First-principles data

HSE06, on the structure from r2SCAN+rVV10, of the electrons alone, at long wavelengths predicts that NaAl(CN2)2 [Pnma] has a HSE06 birefringence of 0.403 and a refractive index n (HSE06) of 1.687.
DFT (r2SCAN) predicts that CoGdO3 [R-3c] has a formation energy of -2.52 eV atom⁻¹.
DFT (r2SCAN) predicts that InTi2N [P4/nmm] has a formation energy of -1.06 eV atom⁻¹.
DFT (r2SCAN) gives V3N [P6322] an atomic volume of 11.4 Å3/atom.
DFT (r2SCAN) predicts that Pt6Y2Ge [C2/m] has an atomic volume of 18.0 Å3/atom.
hybrid DFT (HSE06) predicts that Nb2BeSiO8 [I-4m2] has a formation energy of -2.72 eV atom⁻¹.
DFT (r2SCAN) predicts that ReSc3C4 [Immm] has a lowest principal value of ρe-ph at 300 K from the r2SCAN functional of 17.10 μΩ·cm, a maximum-to-minimum directional resistivity ratio from the r²SCAN functional of 4.79, a phonon contribution to the resistivity at 77 K (Ziman formula, r2SCAN meta-GGA) of 1.86 μΩ·cm, a temperature coefficient of resistivity (TCR) due to electron-phonon scattering at 300 K, calculated with r2SCAN of 0.514 % per K, a r2SCAN Drude scattering time τ at 300 K of 23.8 fs and a r2SCAN plasma frequency of 2.47 eV.
DFT (r2SCAN) predicts that Ga5Y3Si [P-62m] has a shear modulus μ of 66 GPa and a modulus of elasticity in tension of 158 GPa.
r2SCAN+rVV10 gives Th3As2Se [Immm] a formation energy of -1.67 eV atom⁻¹.
r2SCAN+rVV10 predicts that BiNaTeSe [R-3m] has an atomic volume of 29.2 Å3/atom.
Boltzmann equation in PET-MAD, on a structure that the potential relaxed and DFT didn't predicts that PbPoO3 [P41] (temperature: 300) has a mean LTC at 300 K (phonon Boltzmann equation, machine-learned force field) of 0.91 W/mK, a lattice thermal conductivity along the most conductive direction at 300 K from the Boltzmann transport equation with a machine-learned potential of 0.99 W/mK, a smallest eigenvalue of κ_lat (ML potential, phonon BTE, T = 300 K) of 0.88 W/mK, an anisotropy factor κ_lat(max)/κ_lat(min) at T = 300 K from the BTE with MLIP force constants of 1.13, a direction-averaged LTC in the isotopically pure limit at 300 K (MLP-based phonon BTE) of 0.91 W/mK and a mean ratio of phonon linewidth to phonon frequency at 300 K from the Boltzmann equation with MLIP force constants of 6.45 %.
HSEsol predicts that ilmenite-type NbLiO3 [R-3] has a calculated smallest valence-to-conduction band separation at the same k-point of 5.60 eV, a calculated SOC-corrected band gap of 5.60 eV, a ρ of 4.52 g cm⁻³ and a signed distance to the hull of all other phases (positive above) of 31 meV per atom. Experimentally, NbLiO3 (R3c) has a smallest direct gap of 4.12 eV (optical absorption), an optical gap of 3.83 eV (optical absorption) and a density of 4.63 g/cm³ (single crystal).